Simulation summary

ScInTe3 (space group Cc), Bi atom occupying a Te lattice site (BiTe) (next to 1 In and 2 Sc), site fraction 1/18 by r2SCAN+rVV10 => substitutional energy 1.94 eV
europium vanadate, film with its surfaces parallel to the (001) planes, roughly 11 Å in thickness, outermost O sites occupied by Se by HSEsol (remark: doubtful: the k-mesh, or the interpolation on it, may be too coarse) => magnetic moment 1.12 μ_B/atom
B2 PdAl, Mn atom occupying a Pd lattice site (MnPd), site fraction 1/16 by r2SCAN-L (remark: doubtful: it includes the strain energy of another functional's geometry) => substitutional energy 1.27 eV
In5S7 (110) (space group C2/m), 7.2 Å thick by r2SCAN => ionisation energy 5.25 eV
IrIn2BiO8 (010) (space group Cmmm), 3.5 Å thick by r2SCAN+rVV10 (remark: not the ground state) => maximum site-projected spin moment 0.825 μB
ordered Mn2Co3Si0.5Ge0.5 (space group Amm2) by vdW-DF2 (remark: doubtful: it includes the strain energy of another functional's geometry) => ΔE_mix vs. Cmmm Mn2Co3Si and Cmmm Mn2Co3Ge 4.438 meV per atom
ordered Zr0.5Ti0.5IrCoZn (space group P-4m2), Sc atom occupying a Ti lattice site (ScTi), site fraction 1/4 by r2SCAN (remark: doubtful: the average over energy may be far from the value at the Fermi level itself, and can even change the other way) => electronic DOS in a window of about ±0.4 eV centered on the Fermi energy 0.287 states/eV per atom
WMo2S4Te2 (space group Cm) by HISS+SOC => computed E_g (direct) 1.871 eV, harmonic mean of the directional hole effective masses 0.879 m₀
Ba4PtPdBr2 (space group P2/m) by r2SCAN+SOC => electronic DOS in a window of about ±0.4 eV centered on the Fermi energy 0.524 states/eV per atom
K3NbO2Se2 (space group Fmm2) by rMS-RPBEl => mean atomic volume 33.2 A^3/atom
Co2NiCuAl4 (space group Amm2), neutral Al vacancy (VAl) (site 2 of 2), vs. pure elements, 32 atoms/cell by r2SCAN => defect formation energy 2.84 eV
CaCu9Cd2 (100) (space group P4/mbm), 12.4 Å thick by r2SCAN+SOC (remark: doubtful: it includes the strain energy of another functional's geometry) => γ_surf 1.41 J m-2
BaSr2Au3In9 (space group Fmm2) by PET-OMAD-S (machine-learned potential) => speed of sound (shear waves, polycrystal) 1.575 km s⁻¹, Debye characteristic temperature from elastic data 176.9 K
ordered PtSe0.25S1.25Te0.5 (space group P1) by rVV10 => formation enthalpy -0.39 eV per atom
ZrIr2Zn (space group Fm-3m) by r2SCAN+SOC => mean atomic volume 15.7 A^3/atom
LaMnFeSi2 (space group I-4m2) by r2SCAN => mean atomic volume 17.9 A^3/atom
Ir3Pt (space group I4/mmm), neutral Ir vacancy (VIr) (site 2 of 2), 32-atom simulation cell, Pt-rich chemical potentials by PBEsol => defect formation energy 1.41 eV
SrNiH6 (space group R-3m) by MACE-MPA-0+D3(BJ) (machine-learned potential) => mean atomic volume 9.1 A^3/atom
RbCrC2O6 (space group R-3), Si atom occupying a C lattice site (SiC), site fraction 1/8 by r2SCAN => net spin magnetization integrated over the cell 12 μB, maximum site-projected spin moment 2.616 μB
Co3PtNi3 (0001) (space group P63/m), 4.1 Å thick by r2SCAN+rVV10 => workfunction 5.06 eV
ordered Mg0.2Cd0.8S0.6Se0.4 (space group Cm), Bi atom occupying a Cd lattice site (BiCd) (next to 4 Se), site fraction 1/12 by rev-vdW-DF2 (remark: doubtful: it includes the strain energy of another functional's geometry) => substitutional energy 1.96 eV
Ta2Ru (110) (space group P4/mmm), 9.0 Å thick by BEEF-vdW => electronic DOS in a window of about ±0.2 eV centered on the Fermi energy 0.982 states/eV per atom
IrCo2Pt (space group R-3m) by PBEsol => second-order elastic constant C12 182.1 GPa, second-order elastic constant C13 123.3 GPa, second-order elastic constant C33 440.4 GPa, second-order elastic constant C44 112.1 GPa, maximum site-projected spin moment 1.702 μB, Poisson's ratio (Voigt–Reuss–Hill average) 0.271
Ca2AuGa (space group Fm-3m), neutral interstitial He atom (He_i), vs. pure elements, 32 atoms/cell by PBEsol => defect formation energy 1.71 eV
SrGaAlSe4 (space group P4/nbm) by TASK => harmonic mean of the directional hole effective masses 0.787 m₀
YTaAl (100) (space group P4/nmm), 8.1 Å thick by r2SCAN+SOC => electronic DOS in a window of about ±0.2 eV centered on the Fermi energy 0.982 states/eV per atom
AgAl (100) (space group P4/nmm), 5.7 Å thick by r2SCAN+D3(BJ)+SOC => electronic DOS in a window of about ±0.2 eV centered on the Fermi energy 0.363 states/eV per atom
Ti5ZnGa2 (100) (space group I4/mmm), 9.9 Å thick by HISS => computed energy gap 0.00 eV
Y4AsTe3 (space group Cmmm) by LDA => electronic DOS in a window of about ±0.4 eV centered on the Fermi energy 0.466 states/eV per atom
In6NSb2PAs2 (space group Cm) by HSE06 (remark: doubtful: it includes the strain energy of another functional's geometry) => formation enthalpy -0.09 eV per atom
silicon phosphide (space group R-3m), 2D sheet, N = 2 layers by HSE06+D3 => computed energy gap 1.89 eV; vs experiment: bulk SiP (Cmc21): band gap 1.71 eV
CsLiZrF6 (11-20) (space group P312), 5.5 Å thick by LDA => computed E_g (direct) 6.906 eV